Benchmark for Cs2NaCoF6 (R-3m)

Lattice constant c. Calculations give 30.14 Å with PBEsol and 30.01 Å with r²SCAN. Experiment gives 30.3 Å (12L elpasolite, Cs2NaCrF6 type) and 30.32 Å (powder, X-ray diffraction).

Lattice constant a. Calculations give 6.215 Å with PBEsol and 6.257 Å with r²SCAN. Experiment gives 6.23 Å (powder, X-ray diffraction) and 6.24 Å (12L elpasolite, Cs2NaCrF6 type).